First-principles data

Q: What does r2SCAN give for the (110) surface of ZrTi3VN5 in I4mm (6.5 Å film) (remark: doubtful)?
A: The spin polarisation near the Fermi level is -8.44 %.

Task: estimate the PBEsol result for SnPtS2Se2 in Imm2 (remark: doubtful).
Answer: mean electronic relative permittivity 10.04 and long-wavelength refractive index (mean over directions) 3.169

Q: What does LDA give for the neutral point defect V(In) in InSb in P3m1 (36-atom simulation cell) (remark: doubtful)?
A: The net spin moment of the cell is 0.001 μB and the largest spin moment on one atom is 0.000 μB.

Q: What does PBE give for GeSi₂N₄ in R3m?
A: The energy of formation is -0.56 eV/atom.

Task: estimate the LDA result for the (001) scheelite ThGeO₄ surface (thickness t = 14.3 Å) (remark: doubtful: it includes the strain energy of another functional's geometry).
Answer: surface energy 1.22 J/m2

Task: estimate the r2SCAN result for the (100) In₂CuAgS₄ surface in I4̄ (thickness t = 14.0 Å).
Answer: calculated band gap 1.11 eV

Task: estimate the PBEsol result for ZnCu in R3̄m.
Answer: density of states within about 0.2 eV of the Fermi level 0.272 states/eV per atom and mean Fermi velocity 11.55 10⁵ m/s

Q: What does SevenNet-l3i5 (machine-learned potential) give for Mo substituting for W (next to 6 Se) in W2Se3Te in P3m1 (1 in 8) (remark: doubtful: it includes the strain energy of another functional's geometry)?
A: The substitution energy is -0.37 eV.

Task: estimate the PET-OMat-S (machine-learned potential) result for the (11-20) surface of wurtzite InN in P63mc (3.5 Å film).
Answer: surface energy 1.06 J/m2

Task: estimate the PBE result for the (112̄0) ordered Mg₀.₅Zn₀.₅O surface in R3̄m (thickness t = 4.6 Å).
Answer: surface energy 1.82 J/m2

Q: What does B3LYP give for SnNa₄O₄ in P1̄?
A: The calculated widest gap near the Fermi level is 4.048 eV and the calculated gap between filled and empty levels is 4.048 eV.

Task: estimate the r2SCAN result for H4MnO2Br2 in C2/m (remark: not the ground state).
Answer: calculated band gap 2.96 eV

Task: estimate the r2SCAN result for the (110) CdSe surface in Fm3̄m (thickness t = 8.0 Å).
Answer: ionization energy 5.25 eV
In the lab, CdSe (phase not stated) shows an ionisation energy of 6.62 eV (single crystal, (110) face, 1x1 surface).

Task: estimate the PBE result for NaIn3 in Fm-3m (remark: doubtful).
Answer: density of states within about 0.4 eV of the Fermi level 0.333 states/eV per atom

Task: estimate the PBE result for the (100) NiPd surface in Pmmn (thickness t = 6.7 Å).
Answer: net moment 0.54 μB/atom

Task: estimate the PBE result for Ga2AlP2Sb in P3m1.
Answer: volume 23.7 Å³/atom

Task: estimate the PBE result for the (010) NbTaSe₃ surface in P2₁/m (thickness t = 6.9 Å).
Answer: surface energy 0.73 J/m2

Task: estimate the SevenNet-0 (machine-learned potential) result for a neutral Sb vacancy in B2AsSb in P-4m2 (32-atom cell, from the pure elements).
Answer: defect formation energy 4.10 eV

Q: What does PBE give for Al3Ga2P5 in I-4m2?
A: The volume is 20.9 Å³/atom.

Q: What does PBEsol+D3(BJ) give for ordered In₀.₈Ga₀.₂As in Imm2?
A: The volume is 26.8 Å³/atom.

Q: What does MACE-MPA-0 (machine-learned potential) give for Ir₃PtGe₂Si₂ in Pm?
A: The elastic Debye temperature is 331.8 K.

Task: estimate the LDA result for Sn₃AgAu₂ in P6̄m2 (remark: doubtful: it includes the strain energy of another functional's geometry).
Answer: energy of formation -0.14 eV/atom

Task: estimate the PBE result for the neutral point defect Oᵢ in ordered Hf₀.₅Ti₀.₅O₂ in P4̄2₁m (relative to the pure elements, supercell of 24 atoms).
Answer: defect formation energy 1.43 eV

Task: estimate the LDA result for the (10-10) surface of PtCuSn2 in P-3m1 (7.1 Å film).
Answer: density of states within about 0.2 eV of the Fermi level 0.443 states/eV per atom

Q: What does MACE-MPA-0 (machine-learned potential) give for Mn substituting for Cr in CrCo2Si in Fm-3m (1 in 8)?
A: The substitution energy is -0.56 eV.

Task: estimate the PBE result for TaTiCN in R3m.
Answer: lattice constant a 3.094 Å and lattice constant c 15.22 Å

Q: What does HSE06@PBE give for the neutral point defect Seᵢ in ε-GaSe (32-atom simulation cell)?
A: The calculated widest gap near the Fermi level is 1.203 eV and the calculated gap between filled and empty levels is 1.203 eV.
Experiment gives undoped GaSe (P-6m2) a band gap of 1.98 eV (modulated reflectance at room temperature).

Q: What does PBE give for the neutral point defect V(Si) (site 2 of 4) in Ni₃CoSi₈ in C2/m (36-atom simulation cell)?
A: The mean outward shift of the defect site's first shell of neighbours is 0.051 Å and the largest shift of a host atom is 0.082 Å.

Task: estimate the PBE result for Ni₂Pd in P3̄m1.
Answer: volume 12.6 Å³/atom

Q: What does PBEsol give for Cs4Au7Sn2 in R-3m?
A: The volume is 30.6 Å³/atom.
Measurements on Cs4Au7Sn2 (R-3m) find a volume of 30.41 Å³/atom (diffraction).

Task: estimate the PBE+D3(BJ) result for Mo2ReS5Se in Cm.
Answer: lattice constant a 15.18 Å, lattice constant b 3.148 Å, lattice constant c 7.072 Å, density 6.518 g/cm³, mean distance to the nearest neighbour 2.396 Å and β of the conventional cell 111.5 °

Task: estimate the PBEsol result for a (110) slab of stishovite (SiO₂) (thickness t = 11.9 Å).
Answer: surface energy 1.30 J/m2
Experiment gives SiO2 (amorphous) a mean surface energy of 0.259 J/m² (296 K, heat of solution).